{"formula": "CuGePO", "sg": "No. 160", "xc": "PBEsol", "lowest optical phonon at the zone centre (negative if imaginary) [cm⁻¹]": 37.81}
{"formula": "CuIn2AsSe2", "sg": "No. 119", "case": "+1.5% isotropic strain within the (001) plane", "xc": "PBEsol", "volume [Å³ per atom]": 25.7}
{"formula": "ordered Ge0.25Si0.75", "sg": "No. 148", "case": "ε_biax = +1% in the (0001) plane, all other strains zero", "xc": "vdW-DF-C09", "density of states within about 0.2 eV of the Fermi level [states/eV per atom]": 0.102}
{"formula": "tetradymite-type Bi2Te2Se", "case": "uniaxially strained by +1.5% along [1-100]", "expt.": "unstrained Bi2Te2Se (R-3m): highest zone-centre phonon 154.7 cm⁻¹ (4 K, Raman scattering)", "xc": "rVV10", "remark": "without LO-TO splitting", "highest zone-center phonon frequency [cm⁻¹]": 140}
{"formula": "rhombohedral BaBiO3", "case": "applied [1-100]–[0001] shear of +3.38%", "xc": "PBEsol", "remark": "doubtful: the cells may differ in a second way, such as a distortion that only some of them made, so their differences needn't come from the stated change", "lowest optical phonon at the zone centre (negative if imaginary) [cm⁻¹]": 42.39}
{"formula": "Sr3SSe2", "sg": "P-3m1", "xc": "HISS", "lowest optical phonon at the zone centre (negative if imaginary) [cm⁻¹]": 80.10}
{"formula": "BaPtPb3", "sg": "No. 107", "xc": "LDA", "volume [Å³ per atom]": 28.2}
{"formula": "ordered MgZn0.75Hg0.25As", "sg": "No. 1", "xc": "PBEsol", "formation energy [eV per atom]": -0.27}
{"formula": "NiAs-type SnCu", "case": "applied [0001]–[11-20] shear of +3%", "xc": "LDA", "density of states within about 0.2 eV of the Fermi level [states/eV per atom]": 0.322, "mean Fermi velocity [10⁵ m/s]": 11.58, "energy relative to the unstrained cell [meV/atom]": 2.873, "shear stress [GPa]": 1.763}
{"formula": "Ag5Li", "sg": "Pmmm", "case": "on the lattice of Ag5Cu", "xc": "AM05", "theoretical band gap [eV]": 0.00}
{"formula": "V3GaC2", "sg": "No. 194", "xc": "PET-OMAD-S (machine-learned potential)", "shear modulus (Hill average) [GPa]": 121.0, "Young's modulus (Hill average) [GPa]": 299.9, "elastic constant C11 [GPa]": 338.7, "elastic constant C12 [GPa]": 96.71, "elastic constant C13 [GPa]": 136.8, "elastic constant C33 [GPa]": 310.5}
{"formula": "Cd3Pt4Li", "sg": "No. 139", "xc": "r2SCAN", "volume [Å³ per atom]": 16.2}